hexagonal dicobalt germanide (space group P6$_3$/mmc); r2SCAN meta-GGA; volume: 11.2 Å³ per atom
HfNi4S4 (space group I-42m), -0.5% biaxial strain in the (110) plane; r2SCAN+rVV10; volume: 16.2 Å³ per atom
C$_2$H$_2$N$_4$O$_{12}$ (space group P2$_1$/c), +1.2% biaxial strain in the (010) plane; rVV10; volume: 11.4 Å³ per atom [expt.: unstrained C2H2N4O12 (P21/c): volume 11.43 Å³/atom (173 K, diffraction)]
Rh2AlInO8 (space group P-1); r2SCAN meta-GGA; volume: 10.7 Å³ per atom
TiCoPtAl (space group Pmma), -0.75% uniaxial strain along [010]; EAM (force field); volume: 14.6 Å³ per atom
Mg2Cd2Zn3S7 (space group Cm); MACE-MPA-0 (machine-learned potential); volume: 22.6 Å³ per atom
zinc-blende aluminum nitride; vdW-DF-cx; volume: 10.6 Å³ per atom [expt.: AlN (P63mc): volume 10.43 Å³/atom (diffraction)]
Ni2Ag2In5Bi (space group P3m1), +3% biaxial strain in the (0001) plane; r2SCAN meta-GGA; volume: 21.6 Å³ per atom
La2Pt8P (space group Amm2), +1.6% uniaxial strain along [100]; PET-OMAD-S (machine-learned potential); volume: 18.4 Å³ per atom
SnPtS$_2$Te$_2$ (space group P2/m), +2.4% biaxial strain in the (001) plane; DFT-LDA; volume: 24.3 Å³ per atom
SrMgYTaO$_6$ (space group F$\bar{4}$3m); HSE06 hybrid DFT; volume: 12.2 Å³ per atom
CaFeCoC2 (space group I-4m2); r2SCAN meta-GGA; volume: 11.5 Å³ per atom
BaAgNiAl$_5$ (space group Imm2); BEEF-vdW; volume: 19.8 Å³ per atom
Ba4PtAu (space group C2/m); PET-OMat-S (machine-learned potential); volume: 48.8 Å³ per atom
Na$_2$I$_3$BrF$_2$ (space group I4mm); PET-MAD-S 1.6 (machine-learned potential); volume: 28.7 Å³ per atom
Hg$_2$ZnSeTe$_2$ (space group P3m1), at 4 GPa; vdW-DF; volume: 31.5 Å³ per atom